First-principles data

r²SCAN run on ordered Sc0.5Al0.5N [Cm, monoclinic] finished: unit-cell parameter a = 5.853 angstrom, lattice constant b = 10.08 angstrom, lattice parameter c = 4.928 angstrom, ρ = 3.425 g/cm3, mean NN distance = 1.936 angstrom, ∠(a, c) of the conventional cell = 90.04 deg
MACE-MPA-0 (machine-learned potential) run on LuScO3 [P3m1, trigonal] finished: min. optical phonon freq. at Γ (imag. as negative) = 139.9 cm^-1
PET-OMat-S (machine-learned potential) run on tantalum disulfide, 2D form, -1% biaxial strain in its plane (remark: without LO-TO splitting) finished: highest optical phonon frequency at Γ = 392 cm^-1
PBE run on scandium aluminate [Pm-3m, cubic] finished: electron effective mass = 0.61 m_e
PBEsol run on ordered Sn0.5Ge0.5O2 [Cmmm, orthorhombic] finished: longest Ge–neighbour distance in the first coordination sphere = 1.945 angstrom
HSE06 run on MnSbSe2I [C2/m, monoclinic], spins alternating (001) planes finished: calculated energy gap = 1.60 eV
PET-MAD-S 1.6+D3(BJ) (machine-learned potential) run on ordered In0.5Al0.5GaO3 [R3, rhombohedral], +2% uniaxial strain along [1-100] finished: strain energy per atom = 3.345 meV per atom, uniaxial stress (tension positive) = 5.342 GPa
PET-MAD-S 1.6 (machine-learned potential) run on GaCu2Sr [R-3m, rhombohedral], -0.5% uniaxial strain along [0001] finished: strain energy per atom = 0.155 meV per atom, uniaxial stress (tension positive) = -0.475 GPa
PBE run on RuCr2NbCN [Pm, monoclinic], +2% biaxial strain in the (001) plane, other dimensions held finished: density of states within about 0.4 eV of the Fermi energy = 0.730 states/eV per atom, strain energy per atom = 13.98 meV per atom, average of the two in-plane principal stresses (tension taken as positive) = 9.418 GPa
PBEsol run on AlGaO3 [Cm, monoclinic], +0.75% biaxial strain in the (100) plane finished: calculated min. direct gap = 3.228 eV [measured: AlGaO3 (alloy, R-3c): band gap 6.45 eV (film, XPS energy-loss onset)]
MACE-MPA-0 (machine-learned potential) run on germanium nitride [I-43d, cubic] finished: mean atomic volume = 11.8 Å^3/atom
PBEsol run on PdPt7GeSi7 [Pm, monoclinic], +0.75% uniaxial strain along [001] finished: density of states within about 0.4 eV of the Fermi energy = 0.271 states/eV per atom, strain energy per atom = 0.441 meV per atom, uniaxial stress (tension positive) = 1.294 GPa
r²SCAN run on trigonal tellurium finished: c33 = 60.11 GPa, c44 = 24.14 GPa, Poisson's ratio (Voigt–Reuss–Hill average) = 0.216, longitudinal sound velocity v_l (polycrystalline) = 2.323 km s⁻¹, polycrystalline shear wave velocity = 1.398 km s⁻¹, Debye temperature from elastic constants = 139.2 K [measured: C33 71.7 GPa (single crystal), C44 30.94 GPa (single crystal), Poisson's ratio 0.33 (hexagonal), longitudinal speed of sound 2610 m/s, transverse speed of sound 1.41 km/s (polycrystal, 98% dense, ultrasonic pulse-echo), Debye temperature 153 K (trigonal)]
GFN1-xTB (tight binding) run on PbSi4C5 [I-4, tetragonal] finished: mean atomic volume = 12.1 Å^3/atom
WC run on MoWO6 [P4mm], +2.4% biaxial strain in the (110) plane (remark: doubtful: the cells may differ in a second way, such as a distortion that only some of them made, so their differences needn't come from the stated change) finished: hole effective mass m_h* harmonically averaged over directions = 1.551 m_e, strain energy per atom = 18.49 meV per atom
GFN1-xTB (tight binding) run on Chevrel-phase Mo6LiSe8 finished: density of states within about 0.4 eV of the Fermi energy = 0.676 states/eV per atom
rVV10 run on AlGaIn4P6 [Cm, monoclinic], +3% uniaxial strain along [100], other dimensions held finished: calculated energy gap = 0.71 eV
PBE run on wurtzite aluminum phosphide finished: ΔE relative to the ZB phase = 4.09 meV per atom
TPSS run on Ti2CSi [Pmmn, orthorhombic], at 3 GPa finished: density of states within about 0.2 eV of the Fermi energy = 0.360 states/eV per atom
Tersoff (force field) run on orthorhombic tridymite (silica) [C2221, orthorhombic], +2.4% uniaxial strain along [100] finished: mean atomic volume = 16.0 Å^3/atom [measured: unstrained SiO2 (C2221): volume 15.08 Å³/atom (diffraction)]
MACE-MPA-0 (machine-learned potential) run on CdPbSe2 [P-4m2] (remark: doubtful: the cell is unstable against strain in DFT) finished: c11 = 39.26 GPa, c12 = 24.47 GPa, c13 = 29.69 GPa, c33 = 43.78 GPa, c44 = -7.82 GPa
HSE06@PBE run on ordered Hf0.75Zr0.25O2 [Amm2, orthorhombic], +1% uniaxial strain along [001] finished: calculated min. direct gap = 6.535 eV
PBEsol run on NaInW2O8 [P2] finished: hole effective mass m_h* harmonically averaged over directions = 2.505 m_e
PBE run on Hf2ScRbO6 [Amm2, orthorhombic] (remark: doubtful) finished: electron effective mass = 1.91 m_e